DFT (PBE) predicts that Ga3As2Sb [Pm] has a density of 5.165 g/cm³, a mean distance to the nearest neighbour of 2.516 Å, a lattice constant a of 7.244 Å, a lattice constant b of 4.176 Å, a lattice constant c of 10.22 Å and a β of the conventional cell of 90.06 °.
r2SCAN meta-GGA gives AgIn5Se8 [F-43m] a density of 5.867 g/cm³, a mean distance to the nearest neighbour of 2.651 Å, a lattice constant a of 11.41 Å and a mean distance from the Ag site to its 4 nearest neighbours of 2.605 Å.
DFT (PBE) gives Ba2Ge2O5S [Pmm2] a density of 5.476 g/cm³, a mean distance to the nearest neighbour of 2.071 Å, a lattice constant a of 4.159 Å, a lattice constant b of 7.675 Å, a lattice constant c of 5.053 Å and a mean distance from the Ge site to its first shell of neighbours of 1.821 Å.
DFT (PBE) gives Pb3Zr2SnO9 [Amm2] a density of 8.001 g/cm³, a mean distance to the nearest neighbour of 2.124 Å, a lattice constant a of 4.175 Å, a lattice constant b of 5.884 Å, a lattice constant c of 18.02 Å and a mean distance from the Sn site to its 6 nearest neighbours of 2.097 Å.
DFT (PBE) predicts that ZrGeSiS6 [P2] has a density of 2.134 g/cm³, a mean distance to the nearest neighbour of 2.199 Å, a lattice constant a of 6.536 Å, a lattice constant b of 7.519 Å, a lattice constant c of 6.847 Å and a β of the conventional cell of 117.3 °.
r2SCAN meta-GGA predicts that NbWO5 [I4mm] has a density of 4.623 g/cm³, a mean distance to the nearest neighbour of 1.868 Å, a lattice constant a of 5.237 Å, a lattice constant c of 9.344 Å and a mean distance from the Nb site to its 5 nearest neighbours of 1.936 Å.
DFT (PBE) predicts that Li4RuCo3O8 [R-3m] has a density of 5.223 g/cm³, a mean distance to the nearest neighbour of 1.998 Å, a lattice constant a of 5.830 Å, a lattice constant c of 14.05 Å and a mean distance from the Ru site to its 6 nearest neighbours of 2.035 Å.
r2SCAN meta-GGA gives MgBe2P2 [P-3m1] a density of 2.427 g/cm³, a mean distance to the nearest neighbour of 2.300 Å, a lattice constant a of 3.644 Å, a lattice constant c of 6.204 Å and a mean distance from the P site to its 4 nearest neighbours of 2.211 Å. Experimentally, it has a = 3.65, c = 6.222 Å (Guinier X-ray powder diffraction).
DFT (PBE) predicts that rock salt indium nitride has a density of 8.198 g/cm³, a mean distance to the nearest neighbour of 2.354 Å, a lattice constant a of 4.708 Å and a mean distance from the In site to its 6 nearest neighbours of 2.354 Å. When InN (P63mc) is measured, the density is 6.81 g/cm³ (298 K).
DFT (PBEsol) gives BaPbZr2O6 [P4/mmm] a density of 7.179 g/cm³, a mean distance to the nearest neighbour of 2.249 Å, a lattice constant a of 4.162 Å, a lattice constant c of 8.319 Å and a mean distance from the Zr site to its 6 nearest neighbours of 2.081 Å.
DFT (PBE) predicts that CrWN2 [P-3m1] (remark: doubtful) has a density of 11.79 g/cm³, a mean distance to the nearest neighbour of 2.094 Å, a lattice constant a of 2.800 Å and a lattice constant c of 21.90 Å.
rev-vdW-DF2 gives CrS2 [Fd-3m] (started as R-3m) a density of 3.726 g/cm³, a mean distance to the nearest neighbour of 2.339 Å, a lattice constant a of 9.390 Å and a shortest distance from Cr to another atom of 2.339 Å.
DFT (PBE) predicts that ZrHf2Nb2N5 [Imm2] has a density of 10.23 g/cm³, a mean distance to the nearest neighbour of 2.228 Å, a lattice constant a of 3.175 Å, a lattice constant b of 4.516 Å, a lattice constant c of 15.94 Å and a mean distance from the Hf site to its 6 nearest neighbours of 2.246 Å.
DFT (PBEsol) gives ScAl3N4 [Pm] a density of 3.336 g/cm³, a mean distance to the nearest neighbour of 1.906 Å, a lattice constant a of 5.031 Å, a lattice constant b of 3.205 Å, a lattice constant c of 5.616 Å and a β of the conventional cell of 90.32 °.
r2SCAN meta-GGA gives CaMgNH [Imma] a density of 2.443 g/cm³ and a mean distance to the nearest neighbour of 2.154 Å.
DFT (PBEsol) gives K3As [P63/mmc] a density of 2.183 g/cm³, a mean distance to the nearest neighbour of 3.342 Å, a lattice constant a of 5.755 Å, a lattice constant c of 10.19 Å and a mean distance from the As site to its 11 nearest neighbours of 3.562 Å. Experimentally, it has a density of 2.14 g/cm³ (hexagonal, calculated from crystal structure) and a = 5.79, c = 10.24 Å (DO18).
DFT (PBEsol) gives BaCaF4 [R-3m] a density of 4.261 g/cm³, a mean distance to the nearest neighbour of 2.411 Å, a lattice constant a of 4.136 Å and a mean distance from the Ca site to its 8 nearest neighbours of 2.435 Å.
DFT (PBE) gives Sc2PbSe4 [Pnma] a density of 5.794 g/cm³, a mean distance to the nearest neighbour of 2.760 Å, a lattice constant a of 12.41 Å, a lattice constant b of 3.941 Å, a lattice constant c of 14.37 Å and a mean distance from the Se site to its 3 nearest neighbours of 2.729 Å. In experiments on Sc2PbSe4 (orthorhombic), the density is 5.9808 g/cm³ (calculated from lattice parameters, X-ray diffraction).
PBE+D3(BJ) gives 1T-tantalum disulfide a density of 7.317 g/cm³, a mean distance to the nearest neighbour of 2.466 Å, a lattice constant a of 3.330 Å, a lattice constant c of 5.793 Å and a mean distance from the Ta site to its 6 nearest neighbours of 2.466 Å. As measured, TaS2 (P-3m1) has a density of 7.16 g/cm³ (1s, x-ray) and a = 3.365, c = 5.853 Å (1T, subcell, modified by charge density waves).
PBE+D3(BJ) gives Al4SeS3 [P-3m1] (P-3m1 ordering, 0% unlike pairs) a density of 2.652 g/cm³, a mean distance to the nearest neighbour of 2.348 Å, a lattice constant a of 3.592 Å and a lattice constant c of 31.72 Å.
DFT (PBEsol) predicts that Mg2Zn3O5 [R3m] has a density of 4.556 g/cm³, a mean distance to the nearest neighbour of 1.971 Å, a lattice constant a of 3.232 Å, a lattice constant c of 39.25 Å and a mean distance from the O site to its 4 nearest neighbours of 1.974 Å.
DFT (PBE) gives CsCl-type CsAu [Pm-3m] (+1.2% uniaxial strain along [001]) a density of 6.516 g/cm³, a mean distance to the nearest neighbour of 3.794 Å, a shortest distance from Au to its first shell of neighbours of 3.794 Å, a longest distance from Au to its first shell of neighbours of 3.794 Å and a mean transverse strain of -0.285 %. In the lab, unstrained CsAu (CsCl type, Pm-3m) shows a density of 7.065 g/cm³.
PBE+D3(BJ) predicts that tin disulfide [Fd-3m] has a density of 4.367 g/cm³, a mean distance to the nearest neighbour of 2.582 Å, a lattice constant a of 10.36 Å and a shortest distance from Sn to another atom of 2.582 Å. In experiments on SnS2 (hexagonal, P-3m1), the density is 4.51 g/cm³.
rev-vdW-DF2 gives HfCl3 [P-31m] a density of 5.079 g/cm³, a mean distance to the nearest neighbour of 2.509 Å, a lattice constant a of 5.995 Å, a lattice constant c of 5.985 Å and a mean distance from the Hf site to its 6 nearest neighbours of 2.509 Å.
DFT (PBEsol) gives RbZrFeAs2 [I-4m2] (spins alternating (110) planes) a density of 5.066 g/cm³ and a mean distance to the nearest neighbour of 2.779 Å.
DFT (PBEsol) gives ZrSiC2 [Cm] a density of 4.526 g/cm³, a mean distance to the nearest neighbour of 1.975 Å, a lattice constant a of 5.724 Å, a lattice constant b of 3.305 Å, a lattice constant c of 22.33 Å and a β of the conventional cell of 95.04 °.
DFT (PBEsol) predicts that Bi2FeAlO6 [Fm-3m] has a density of 9.337 g/cm³, a mean distance to the nearest neighbour of 2.034 Å, a lattice constant a of 7.516 Å and a mean distance from the Fe site to its 6 nearest neighbours of 1.880 Å.
DFT (PBE) predicts that RuCo7 [Cmm2] has a density of 9.482 g/cm³, a mean distance to the nearest neighbour of 2.484 Å, a lattice constant a of 5.049 Å, a lattice constant b of 8.147 Å, a lattice constant c of 4.374 Å and a mean distance from the Ru site to its 12 nearest neighbours of 2.524 Å.
DFT (PBEsol) gives WSO6 [P4212] a density of 4.773 g/cm³, a mean distance to the nearest neighbour of 1.700 Å, a lattice constant a of 4.795 Å, a lattice constant c of 9.437 Å and a mean distance from the S site to its 5 nearest neighbours of 1.720 Å.
DFT-LDA predicts that In3PAs2 [P3m1] has a density of 5.465 g/cm³, a mean distance to the nearest neighbour of 2.573 Å, a lattice constant a of 4.221 Å, a lattice constant c of 20.69 Å and a mean distance from the In site to its 4 nearest neighbours of 2.586 Å.
PBE+D3(BJ) predicts that VSeTe [P-3m1] (P-3m1 ordering, 25% unlike pairs) has a density of 6.580 g/cm³, a mean distance to the nearest neighbour of 2.547 Å, a lattice constant a of 3.414 Å and a lattice constant c of 25.75 Å.
PBE+D3(BJ) predicts that P2OTe2 [P4/nmm] has a density of 5.637 g/cm³, a mean distance to the nearest neighbour of 2.383 Å, a lattice constant a of 3.716 Å, a lattice constant c of 14.21 Å and a mean distance from the P site to its first shell of neighbours of 2.415 Å.